Q: What does r²SCAN+rVV10 give for SbAsSe3 [P21/c]?
A: The E_form is -0.19 eV atom⁻¹.

Task: estimate the DFT-r2SCAN result for Fe₅CoGa₂ [No. 55].
Answer: E_form -0.13 eV atom⁻¹

Task: estimate the r²SCAN+rVV10 result for SnF4 [I4/mmm].
Answer: E_form -2.67 eV atom⁻¹
When it is measured, the formation enthalpy is -1171 kJ/mol.

Q: What does DFT-r2SCAN give for CrOs₃ [No. 194]?
A: The E_form is 0.06 eV atom⁻¹.

Task: estimate the DFT-r2SCAN result for L12 Ni₃Sn.
Answer: E_form -0.13 eV atom⁻¹
Measurements on Ni3Sn (LT, P63/mmc) find a formation enthalpy of -99.6 kJ/mol (298 K, nominal composition Ni0.74Sn0.26, tin solution calorimetry).

Task: estimate the DFT-r2SCAN result for Sc₃Fe₇B₂ [No. 194].
Answer: E_form -0.26 eV atom⁻¹

Task: estimate the DFT-r2SCAN result for CaCoC₂ [No. 38].
Answer: E_form -0.12 eV atom⁻¹

Task: estimate the DFT-r2SCAN result for CaMgNi4 [F-43m].
Answer: E_form -0.14 eV atom⁻¹

Q: What does DFT-r2SCAN give for Ba₅Hg [No. 12]?
A: The E_form is -0.21 eV atom⁻¹.

Task: estimate the DFT-r2SCAN result for Sc₄CoNi₂ [No. 139].
Answer: E_form -0.35 eV atom⁻¹

Q: What does DFT-r2SCAN give for HfIrSn [No. 189]?
A: The E_form is -0.76 eV atom⁻¹.

Task: estimate the r²SCAN+rVV10 result for Cd₃AsI₃ [No. 62].
Answer: E_form -0.50 eV atom⁻¹